First-principles data

PBEsol gives Hg2STe (R3m) a volume of 29.7 Å3/atom.
r2SCAN+SOC gives Cu₆SnWSe₄S₄ (Imm2) a volume of 21.1 Å3/atom.
PBEsol+DMFT gives HfTiTaN3 (I4mm) a largest lasting magnetic moment of any d shell in the paramagnetic regime of 0.129 μ_B, an instantaneous d-shell moment (maximum over sites) of 1.469 μ_B and a quasiparticle mass enhancement of 1.109.
HSEsol predicts that Ca3AgMg2 (P4/mmm) has a density of states within about 0.2 eV of the Fermi energy of 0.708 states/eV per atom.
PET-OMat-S+D3(BJ) (machine-learned potential) predicts that HfVBr6 (P-31m) has an elastic stiffness c44 of 3.18 GPa and an isotropic Poisson ratio (VRH) of 0.277.
r2SCAN gives SrSc₂ZrO₆ (P-3m1) (remark: without LO-TO splitting) a highest-frequency Γ mode without LO–TO splitting of 809 1/cm.
PBEsol predicts that Sr₂LaNbO₆ (I4/m) has a relative total energy (R-3 phase taken as zero) of 28.16 meV/atom.
PBEsol gives MgZn₃Te₄ (Pm) a theoretical band gap of 1.26 eV. As measured, MgZn3Te4 (alloy, F-43m) has a band gap of 2.4 eV (UV-vis-NIR transmittance).
r2SCAN predicts that Cs₂Li₂PtO₄ (C2/m) has a mean distance between the cesium site and the 8 closest atoms of 3.085 Å.
r2SCAN gives BaLuO₆I (P312) (remark: without LO-TO splitting) a highest-frequency Γ mode without LO–TO splitting of 691 1/cm.
HSE06 predicts that YAgAl (P-6m2) has a density of states within about 0.4 eV of the Fermi energy of 0.431 states/eV per atom.
r2SCAN predicts that AuIn2 (Fm-3m) (+1.5% uniaxial strain along [110]) has a volume of 23.7 Å3/atom. In experiments on unstrained AuIn2 (Fm-3m), the volume is 22.91 Å³/atom (diffraction).
rev-vdW-DF2 predicts that Pt2SeS (Fmmm) (-1.5% uniaxial strain along [100]) has a volume of 20.3 Å3/atom.
LDA gives CaLa₂InN (P4/mmm) a density of states within about 0.4 eV of the Fermi energy of 0.552 states/eV per atom.
BEEF-vdW gives Nb₂CoIr (P4/mmm) a theoretical band gap of 0.00 eV.
PBEsol gives LaWF₆ (Fm-3m) a density of states within about 0.2 eV of the Fermi energy of 1.697 states/eV per atom, a Voigt–Reuss–Hill shear modulus of 20.25 GPa, a Hill-averaged Young's modulus of 56.02 GPa, an elastic stiffness c11 of 204.2 GPa, an elastic stiffness c12 of 17.51 GPa and an elastic stiffness c44 of 1.41 GPa.
PBEsol gives TaVNi₆ (Cmmm) a lowest zone-center optical phonon frequency (negative if imaginary) of 117.0 1/cm.
r2SCAN+SOC predicts that MnP-type ZrTe has a volume of 24.8 Å3/atom. As measured, ZrTe (Pnma) has a volume of 24.20 Å³/atom (293 K, diffraction).
PET-OMAD-S (machine-learned potential) predicts that Ga₂AlBN₄ (P-42m) (-0.75% (001) biaxial strain) has a κl,avg (300 K) of 83.99 W/m·K, a κ_lat ⊥ c at 300 K of 90.25 W/m·K, a c-axis component of the lattice thermal conductivity tensor at 300 K of 71.46 W/m·K and a lattice thermal conductivity (κxx + κyy + κzz)/3 at 300 K with one isotope per element of 91.92 W/m·K.
LDA predicts that CsTlK₂I₄ (P2/m) (remark: without LO-TO splitting) has a highest-frequency Γ mode without LO–TO splitting of 133 1/cm.
r2SCAN predicts that rhombohedral Bi2Se3 (R-3m) has a theoretical band gap of 0.63 eV. Measurements on it find an optical gap of 0.29 eV (295 K, onset of interband absorption in infrared transmittance).
r2SCAN gives Hf₄CN₃ (Amm2) a density of states within about 0.2 eV of the Fermi energy of 0.672 states/eV per atom.
r2SCAN+SOC gives PtGaGe (F-43m) a volume of 17.6 Å3/atom.
HISS predicts that TaAl₂ (Pmmn) has a volume of 16.8 Å3/atom.